* TaW$_6$Cu (P4/mmm, tetragonal): DFT (PBEsol) elastic constant C33 377.6 GPa, elastic constant C44 113.0 GPa, Poisson's ratio (Hill average) 0.340, longitudinal speed of sound in a polycrystal 4.820 km/s, transverse speed of sound in a polycrystal 2.374 km/s, elastic Debye temperature 318.1 K
* ordered MgS$_{0.25}$Se$_{0.25}$Te$_{0.5}$ (P$\bar{4}$m2, tetragonal): DFT (PBEsol) elastic constant C33 49.69 GPa, elastic constant C44 18.87 GPa, Poisson's ratio (Hill average) 0.359, longitudinal speed of sound in a polycrystal 4.269 km/s, transverse speed of sound in a polycrystal 2.002 km/s, elastic Debye temperature 219.7 K
* RuNi$_3$Al$_4$ (P4/mmm, tetragonal): DFT (PBEsol) elastic constant C33 263.7 GPa, elastic constant C44 129.4 GPa, Poisson's ratio (Hill average) 0.277, longitudinal speed of sound in a polycrystal 6.896 km/s, transverse speed of sound in a polycrystal 3.830 km/s, elastic Debye temperature 553.0 K
* K$_2$InH$_5$ (P4/mmm, tetragonal): DFT-LDA elastic constant C33 74.15 GPa, elastic constant C44 13.35 GPa, Poisson's ratio (Hill average) 0.247, longitudinal speed of sound in a polycrystal 3.854 km/s, transverse speed of sound in a polycrystal 2.234 km/s, elastic Debye temperature 293.7 K
* delta-GaSe: r2SCAN+D3(BJ) elastic constant C33 32.76 GPa, elastic constant C44 8.83 GPa, Poisson's ratio (Hill average) 0.241
* PtHgF6 (R-3), on the lattice of NiHgF6: DFT (r2SCAN) elastic constant C33 83.69 GPa, elastic constant C44 25.63 GPa, Poisson's ratio (Hill average) 0.415, longitudinal speed of sound in a polycrystal 3.524 km/s, transverse speed of sound in a polycrystal 1.344 km/s, elastic Debye temperature 195.3 K
* Ag3O2 (R-3m): DFT (PBEsol) elastic constant C33 69.16 GPa, elastic constant C44 7.17 GPa, Poisson's ratio (Hill average) 0.425, longitudinal speed of sound in a polycrystal 2.719 km/s, transverse speed of sound in a polycrystal 0.981 km/s, elastic Debye temperature 131.9 K
* K5AuAs2 (R-3m): DFT (PBEsol) elastic constant C33 50.72 GPa, elastic constant C44 4.01 GPa, Poisson's ratio (Hill average) 0.321, longitudinal speed of sound in a polycrystal 2.929 km/s, transverse speed of sound in a polycrystal 1.504 km/s, elastic Debye temperature 159.2 K
* Y$_4$PdCu$_2$Zn (R$\bar{3}$m, rhombohedral): DFT (PBEsol) elastic constant C33 134.2 GPa, elastic constant C44 35.86 GPa, Poisson's ratio (Hill average) 0.301, longitudinal speed of sound in a polycrystal 4.445 km/s, transverse speed of sound in a polycrystal 2.372 km/s, elastic Debye temperature 287.4 K
* Cr$_4$Mg (I4/m, tetragonal): DFT (PBEsol) elastic constant C33 368.9 GPa, elastic constant C44 38.83 GPa, Poisson's ratio (Hill average) 0.365, longitudinal speed of sound in a polycrystal 6.476 km/s, transverse speed of sound in a polycrystal 2.982 km/s, elastic Debye temperature 433.6 K
* RbHgTlCl6 (P312), on the lattice of CsHgTlCl6: DFT (r2SCAN) elastic constant C33 10.82 GPa, elastic constant C44 3.39 GPa, Poisson's ratio (Hill average) 0.355, longitudinal speed of sound in a polycrystal 2.012 km/s, transverse speed of sound in a polycrystal 0.954 km/s, elastic Debye temperature 97.27 K
* Ti$_2$Ni$_4$ZnAl (P$\bar{3}$m1, trigonal), using the Hf$_2$Ni$_4$ZnAl cell parameters: DFT (PBEsol) elastic constant C33 173.2 GPa, elastic constant C44 31.41 GPa, Poisson's ratio (Hill average) 0.347, longitudinal speed of sound in a polycrystal 5.170 km/s, transverse speed of sound in a polycrystal 2.502 km/s, elastic Debye temperature 347.8 K
* YAlCO (R$\bar{3}$m, rhombohedral): DFT (PBEsol) elastic constant C33 274.1 GPa, elastic constant C44 112.3 GPa, Poisson's ratio (Hill average) 0.227, longitudinal speed of sound in a polycrystal 8.236 km/s, transverse speed of sound in a polycrystal 4.897 km/s, elastic Debye temperature 683.4 K
* Ba4Ge (I4/m): DFT (PBEsol) elastic constant C33 41.91 GPa, elastic constant C44 9.82 GPa, Poisson's ratio (Hill average) 0.252
* In2CN2O2 (P63/mmc): DFT (PBEsol) elastic constant C33 224.7 GPa, elastic constant C44 13.16 GPa, Poisson's ratio (Hill average) 0.434, longitudinal speed of sound in a polycrystal 5.398 km/s, transverse speed of sound in a polycrystal 1.845 km/s, elastic Debye temperature 269.2 K
* ZnAs$_2$Te (R3m, rhombohedral): r2SCAN+D3(BJ) elastic constant C33 85.30 GPa, elastic constant C44 26.76 GPa, Poisson's ratio (Hill average) 0.274
* CdS (R-3m): HSE06+D3 elastic constant C33 23.70 GPa, elastic constant C44 2.37 GPa, Poisson's ratio (Hill average) 0.365 [measured: CdS (hexagonal, P63mc): Poisson's ratio = 0.38 (293 K, polycrystal average from single-crystal data)]
* Au8Li (I4/mmm), on the lattice of Pt8Li: DFT (r2SCAN) elastic constant C33 317.9 GPa, elastic constant C44 72.43 GPa, Poisson's ratio (Hill average) 0.418, longitudinal speed of sound in a polycrystal 4.230 km/s, transverse speed of sound in a polycrystal 1.589 km/s, elastic Debye temperature 218.6 K
* SrRh$_2$Se$_6$ (P$\bar{3}$1m, trigonal): DFT (r2SCAN) elastic constant C33 99.74 GPa, elastic constant C44 20.38 GPa, Poisson's ratio (Hill average) 0.361, longitudinal speed of sound in a polycrystal 4.186 km/s, transverse speed of sound in a polycrystal 1.951 km/s, elastic Debye temperature 228.1 K
* Au$_5$NiSb (P4/mmm, tetragonal), using the Au$_5$NiAs cell parameters: DFT (r2SCAN) elastic constant C33 194.4 GPa, elastic constant C44 50.20 GPa, Poisson's ratio (Hill average) 0.406, longitudinal speed of sound in a polycrystal 3.589 km/s
* Au2NiSn (P4/nmm): DFT (PBEsol) elastic constant C33 155.1 GPa, elastic constant C44 5.65 GPa, Poisson's ratio (Hill average) 0.455, longitudinal speed of sound in a polycrystal 3.353 km/s, transverse speed of sound in a polycrystal 0.961 km/s, elastic Debye temperature 128.5 K
* LaPdAl$_5$ (P4/mmm, tetragonal): BLYP elastic constant C33 128.0 GPa, elastic constant C44 30.43 GPa, Poisson's ratio (Hill average) 0.231, longitudinal speed of sound in a polycrystal 5.107 km/s, transverse speed of sound in a polycrystal 3.022 km/s, elastic Debye temperature 359.2 K
* BaMoO$_4$ (I4$_1$/amd, tetragonal): DFT (PBEsol) elastic constant C33 143.3 GPa, elastic constant C44 14.79 GPa, Poisson's ratio (Hill average) 0.379, longitudinal speed of sound in a polycrystal 4.187 km/s, transverse speed of sound in a polycrystal 1.850 km/s, elastic Debye temperature 234.1 K [measured: BaMoO4 (I41/a): Debye temperature = 295 K (calorimetric, relaxation calorimetry at very low temperatures)]
* Hf$_8$Si (I4/mmm, tetragonal): DFT (r2SCAN) elastic constant C33 152.8 GPa, elastic constant C44 78.99 GPa, Poisson's ratio (Hill average) 0.294, longitudinal speed of sound in a polycrystal 3.740 km/s, transverse speed of sound in a polycrystal 2.019 km/s, elastic Debye temperature 243.6 K
* Co$_2$WGe$_3$ (P$\bar{4}$m2, tetragonal): DFT (r2SCAN) elastic constant C33 300.1 GPa, elastic constant C44 46.06 GPa, Poisson's ratio (Hill average) 0.332, longitudinal speed of sound in a polycrystal 5.238 km/s, transverse speed of sound in a polycrystal 2.625 km/s, elastic Debye temperature 358.4 K
* YRhC (P42/mmc), on the lattice of YCoC: DFT (PBEsol) elastic constant C33 177.8 GPa, elastic constant C44 55.00 GPa, Poisson's ratio (Hill average) 0.358, longitudinal speed of sound in a polycrystal 6.290 km/s, transverse speed of sound in a polycrystal 2.957 km/s, elastic Debye temperature 405.3 K
* Ir$_5$Sn$_2$ (P4/mmm, tetragonal): hybrid DFT (HSE06) elastic constant C33 229.7 GPa, elastic constant C44 110.6 GPa, Poisson's ratio (Hill average) 0.329, longitudinal speed of sound in a polycrystal 4.321 km/s, transverse speed of sound in a polycrystal 2.182 km/s, elastic Debye temperature 284.2 K
* Ni2AgCuSn4 (P-3m1): DFT (PBEsol) elastic constant C33 162.2 GPa, elastic constant C44 62.25 GPa, Poisson's ratio (Hill average) 0.332, longitudinal speed of sound in a polycrystal 4.255 km/s, transverse speed of sound in a polycrystal 2.134 km/s, elastic Debye temperature 270.1 K
* Nb$_4$MoGe$_3$ (I4/mcm, tetragonal): DFT (PBEsol) elastic constant C33 357.1 GPa, elastic constant C44 90.00 GPa, Poisson's ratio (Hill average) 0.275, longitudinal speed of sound in a polycrystal 6.265 km/s, transverse speed of sound in a polycrystal 3.491 km/s, elastic Debye temperature 459.5 K
* LaB$_6$ (P4/mmm, tetragonal), using the PuB$_6$ cell parameters: DFT (PBEsol) elastic constant C33 541.7 GPa, elastic constant C44 104.0 GPa, Poisson's ratio (Hill average) 0.212, longitudinal speed of sound in a polycrystal 9.016 km/s, transverse speed of sound in a polycrystal 5.449 km/s, elastic Debye temperature 841.7 K [measured: unstrained LaB6 (Pm-3m): Poisson's ratio = 0.2, Debye temperature = 396 K]
* Al$_5$As$_4$Bi (I$\bar{4}$, tetragonal): hybrid DFT (HSE06) elastic constant C33 106.0 GPa, elastic constant C44 51.89 GPa, Poisson's ratio (Hill average) 0.255, longitudinal speed of sound in a polycrystal 5.295 km/s, transverse speed of sound in a polycrystal 3.037 km/s, elastic Debye temperature 346.3 K
* TiSHCl (R3m, rhombohedral): rev-vdW-DF2 elastic constant C33 46.46 GPa, elastic constant C44 10.11 GPa, Poisson's ratio (Hill average) 0.252